DFT results

At the PBEsol level, Mo₂RhAl₅ (P4/mmm, #123) shows a density of states N(E) averaged over approximately E_F ± 0.2 eV of 0.742 states/eV per atom, a shear modulus (VRH average) of 67.11 GPa, a polycrystalline Young's modulus (Hill) of 176.8 GPa, an elastic stiffness c11 of 222.2 GPa, an elastic stiffness c12 of 156.4 GPa and an elastic stiffness c13 of 113.5 GPa.

According to PBEsol, cubic Laves phase LaIr₂ has a density of states N(E) averaged over approximately E_F ± 0.2 eV of 0.577 states/eV per atom, a shear modulus (VRH average) of 73.16 GPa, a polycrystalline Young's modulus (Hill) of 195.2 GPa, an elastic stiffness c11 of 271.5 GPa, an elastic stiffness c12 of 158.8 GPa and an elastic stiffness c44 of 87.18 GPa.

At the rSCAN level, CsCl-type CaTl shows a density of states N(E) averaged over approximately E_F ± 0.2 eV of 0.428 states/eV per atom and a Fermi-surface average of v_F of 10.30 10⁵ m/s.

According to LAK, Nb (+1.5% (001) biaxial strain) has a density of states N(E) averaged over approximately E_F ± 0.2 eV of 1.563 states/eV per atom, a Fermi-surface average of v_F of 5.286 10⁵ m/s, a ħω_p (directional average) of 8.368 eV, an in-plane Drude plasma frequency of 8.296 eV, a ħω_p,c of 8.510 eV and a mean ρ_0 × λ over crystal directions of 4.365 10⁻¹⁶ Ω m². Experimentally, unstrained Nb (Im-3m) has a plasma energy of 7.91 eV (from infrared Drude fit, optical), a plasma energy of 7.21 eV (from infrared Drude fit, optical) and a product of resistivity and mean free path of 3.72 10⁻¹⁶ Ω m² (the material constant of Mayadas et al.).